Calculated properties

orthorhombic Pb1 Pd3 S4 (Pmmm) / DFT-PBE / atomic volume 22.3 Å³/atom
ilmenite-type MnSnO3 (R-3), biaxial ε_∥ = +3%, (0001) plane / PET-OMat-S (machine-learned potential) / atomic volume 13.0 Å³/atom [expt.: unstrained MnSnO3 (R-3): volume = 12.02 Å³/atom (diffraction)]
cubic Ga1 S8 V4 (F-43m) / DFT-PBEsol / atomic volume 16.9 Å³/atom [expt.: volume = 17.34 Å³/atom (diffraction)]
rhombohedral O3 Ti1 V1 (R3c) / PET-OMat-S (machine-learned potential) (remark: not the ground state) / atomic volume 10.9 Å³/atom